[phonons alone in PBEsol, at 300 K] rhombohedral Ga4BeNiNa2As3 (space group R3m, #160): electron mean free path λ (300 K) = 20.4 nm
[r²SCAN] orthorhombic strontium hafnium oxide (Sr2HfO4) (space group Pbca, #61): mean atomic volume = 15.2 Å3/atom
[HSE] orthorhombic cesium cadmium palladium telluride (Cs4CdPdTe4) (space group Ibam, #72): theoretical bandgap = 1.60 eV
[r2SCAN+rVV10] rhombohedral indium gallium selenide (InGaSe3) (space group R3m, #160): incompressibility = 37 GPa
[r²SCAN] BeAl2S4 (space group I-4): mean atomic volume = 19.1 Å3/atom
[r2SCAN+rVV10] orthorhombic ruthenium ditelluride: calculated density = 8.63 g/cm3, cohesive energy of the solid = 4.31 eV/atom; vs measured: RuTe2 (pyrite, Pa-3): density = 9.066 g/cm³
[Boltzmann equation in r2SCAN] rhombohedral calcium lanthanum cerium nitride (Ca3La7Ce3N13) (space group R3, #146), temperature: 300: average κL at 300 K (BTE, r2SCAN) = 2.07 W/mK, minimum principal component of κph(300 K) from the BTE at the r²SCAN level = 2.07 W/mK, ratio of maximum to minimum directional lattice thermal conductivity at 300 K from the Boltzmann transport equation with the r2SCAN functional = 1.00, average relative linewidth ⟨Γ/ω⟩ at 300 K from the r2SCAN phonon Boltzmann equation = 5.87 %, off-diagonal fraction κOD/κL at 300 K (BTE, r2SCAN) = 35.25 %
[r²SCAN] Pd2Be (space group R-3m): mean atomic volume = 12.8 Å3/atom
[HSE] hexagonal sodium tin antimonide (NaSnSb) (space group P63mc, #186): formation energy per atom = -0.28 eV/atom
[HSE] orthorhombic beryllium gallium aluminum oxide (BeGaAlO4) (space group Pnma, #62): theoretical minimum direct band gap = 6.51 eV, theoretical band gap in the presence of spin-orbit coupling = 6.51 eV
[r²SCAN] triclinic magnesium nickel manganese oxide (Mg8Ni3Mn2O13) (space group P1, #1): theoretical minimum direct band gap = 1.64 eV
[r²SCAN] Zn4B6O13 (space group I-43m): calculated density = 4.26 g/cm3, decomposition energy ΔEd (compound minus competing phases) = -32 meV atom⁻¹, cohesive energy of the solid = 5.74 eV/atom
[r²SCAN] rhombohedral barium gadolinium tungsten oxide (Ba6Gd2W3O18) (space group R-3, #148): mean atomic volume = 15.1 Å3/atom
[r²SCAN] Ag5TlSe (space group P4/nmm): electron-phonon resistivity at 300 K along the direction of highest conductivity = 10.19 μΩ cm, ratio of the largest to the smallest principal resistivity = 17.80, Ziman resistivity ρe-ph at T = 77 K (r²SCAN) = 3.16 μΩ cm, phonon-limited (1/ρ)(dρ/dT) at T = 300 K from r2SCAN = 0.343 % per K, Drude relaxation time at 300 K (r2SCAN) = 22.1 fs, ħω_p (r²SCAN) = 3.86 eV
[r2SCAN+rVV10] monoclinic TlSbSe2 (space group C2/c, #15): calculated density = 6.74 g/cm3, decomposition energy ΔEd (compound minus competing phases) = 20 meV atom⁻¹, cohesive energy of the solid = 2.99 eV/atom
[Boltzmann equation in PET-MAD, on a structure that the potential relaxed and DFT didn't] triclinic potassium sodium lithium phosphide (K3Na2LiP18) (space group P1, #1), temperature: 300: direction-averaged lattice thermal conductivity at 300 K from the phonon BTE with a machine-learning interatomic potential = 0.28 W/mK, κph at 300 K along the most thermally conductive direction, from the BTE using a machine learning potential (MLP) = 0.31 W/mK, lattice contribution to the thermal conductivity at 300 K, minimized over direction (Boltzmann equation, ML interatomic potential) = 0.25 W/mK, MLIP-based Boltzmann-transport lattice thermal conductivity anisotropy (highest/lowest direction) at 300 K = 1.27, isotropic average of κl at 300 K in the absence of isotopic disorder (MLFF-based Boltzmann transport calculation) = 0.28 W/mK, average fractional linewidth Γ/ω at T = 300 K from the phonon BTE with an ML potential = 7.35 %
[time-dependent LDA] orthorhombic vanadium(V) sulfide (space group Fdd2, #43): energy of the dominant peak in the electron energy-loss spectrum from time-dependent DFT = 19.2 eV
[r2SCAN+U] tetragonal potassium iron vanadium oxide (K2FeV2O7) (space group P-421m, #113): calculated density = 2.84 g/cm3, decomposition energy ΔEd (compound minus competing phases) = -4 meV atom⁻¹
[GGA-PBEsol] shandite-type In2Ni3Se2: shear modulus μ = 37 GPa, Young modulus = 96 GPa
[Boltzmann equation in r2SCAN+rVV10] TaO(PO4) (space group P4/n), temperature: 300: average lattice thermal conductivity at 300 K (r2SCAN+rVV10) = 12.6 W/mK, minimum principal component of κph(300 K) from the BTE at the r²SCAN level = 10.31 W/mK, ratio of maximum to minimum directional lattice thermal conductivity at 300 K from the Boltzmann transport equation with the r2SCAN functional = 1.33, average relative linewidth ⟨Γ/ω⟩ at 300 K from the r2SCAN phonon Boltzmann equation = 1.13 %, off-diagonal fraction κOD/κL at 300 K (BTE, r2SCAN) = 1.54 %
[r2SCAN+rVV10] monoclinic TaHg2BiO3F3 (space group Pc, #7): calculated density = 9.83 g/cm3, decomposition energy ΔEd (compound minus competing phases) = 52 meV atom⁻¹, cohesive energy of the solid = 4.53 eV/atom, Fermi-level density of states = 0.05 per eV per atom
[r²SCAN] SrHf2N3 (space group P-3m1): mean atomic volume = 13.2 Å3/atom
[r2SCAN+rVV10] cubic ZrTe2O6 (space group Pa-3, #205): theoretical minimum direct band gap = 3.71 eV
[r²SCAN] orthorhombic AuTlGeTe3 (space group Cmcm, #63): magnetic moment = 0.00 μB per atom
[r²SCAN] hexagonal molybdenum technetium germanide (MoTc6Ge) (space group P-6m2, #187): mean atomic volume = 14.4 Å3/atom
[HSE06+D3] triclinic OF8S (space group P1, #1): theoretical bandgap = 6.56 eV
[r²SCAN] wurtz-kesterite ZnAg2SiS4, (011)-oriented surface: surface energy per unit area = 0.33 J m⁻²
[r²SCAN] tetragonal potassium manganese nitride (KMn3N) (space group P4/mmm, #123): theoretical bandgap = 0.00 eV
[r2SCAN+rVV10] orthorhombic NaZnMoO5H (space group Pnma, #62): mean atomic volume = 12.1 Å3/atom; vs measured: volume = 12.46 Å³/atom (diffraction)
[r²SCAN] rhombohedral scandium magnesium nitride (Sc2Mg5N) (space group R-3m, #166): formation energy per atom = -0.53 eV/atom
[HSE] Li3O2 (space group P63/mmc): theoretical bandgap = 2.55 eV
[r2SCAN+rVV10] sulvanite-type copper tantalum selenide: calculated density = 6.45 g/cm3, decomposition energy ΔEd (compound minus competing phases) = -67 meV atom⁻¹, cohesive energy of the solid = 4.51 eV/atom